Computed values

Q: What does r²SCANh give for hexagonal tin dioxide (SnO₂) (P6₂22)?
A: The calculated smallest valence-to-conduction band gap at the same k-point is 3.581 eV.
Measurements on SnO2 (P42/mnm) find a band gap of 3.6 eV (n-type).

Q: What does HSE06@PBE give for Ge3SiO8 (C2) (+1.6% biaxial strain in the (010) plane)?
A: The calculated smallest valence-to-conduction band gap at the same k-point is 5.476 eV.

Q: What does MACE-MPA-0 (machine-learned potential) give for tetragonal CuAgCl₂ (P-4m2) (at a pressure of 2 GPa) (remark: doubtful: it relaxed to a cell whose proportions differ from the given one's by over 8%; without LO-TO splitting)?
A: The top zone-centre optical mode is 225 cm^-1.

Task: estimate the GFN1-xTB (tight binding) result for NaMo3Se3 (P63/m) (-0.5% biaxial strain in the (11-20) plane).
Answer: strain energy per atom 0.449 meV atom⁻¹ and average of the two in-plane principal stresses (tension taken as positive) -0.783 GPa

Task: estimate the PET-MAD-S 1.6 (machine-learned potential) result for tetragonal LaCu₂Sn₂ (P4/nmm) (+3% uniaxial strain parallel to [001]).
Answer: atomic volume 21.5 Å³/atom
In the lab, unstrained LaCu2Sn2 (P4/nmm) shows a volume of 20.94 Å³/atom (diffraction).

Q: What does DFT-r2SCAN give for NiHg4 (Im-3m) (remark: without LO-TO splitting)?
A: The top zone-centre optical mode is 209 cm^-1.

Q: What does HSE06@PBE give for cubic ordered K₁.₅Li₀.₅O (Pn-3m) (at a pressure of 4 GPa)?
A: The calculated band gap Eg is 3.39 eV.

Q: What does DFT-PBE give for NiAs-type manganese selenide (P6₃/mmc) (+2% equibiaxial strain in (0001))?
A: The max. atomic spin moment ms is 3.974 μB, the strain energy per atom is 4.382 meV atom⁻¹ and the average of the two in-plane principal stresses (tension taken as positive) is 2.114 GPa.

Task: estimate the PBEsol+D3(BJ) result for orthorhombic Ba₂ZnBi₂ (Ibam).
Answer: atomic volume 34.7 Å³/atom
Experimentally, it has a volume of 36.96 Å³/atom (200 K, diffraction).

Q: What does GW (G0W0@PBE) give for LaYO3 (P3m1)?
A: The calculated smallest valence-to-conduction band gap at the same k-point is 6.280 eV.

Task: estimate the PBE+D4 result for orthorhombic ordered In₀.₂Ga₀.₂Al₀.₆P (Imm2) (+1.2% equibiaxial strain in (010)).
Answer: hole effective mass mh* harmonically averaged over directions 0.315 m_e, strain energy per atom 3.186 meV atom⁻¹ and average of the two in-plane principal stresses (tension taken as positive) 1.980 GPa

Q: What does revPBE+D3(BJ) give for cubic LaAlO3 (Pm-3m) (+2% biaxial strain in the (001) plane) (remark: without LO-TO splitting)?
A: The top zone-centre optical mode is 718 cm^-1.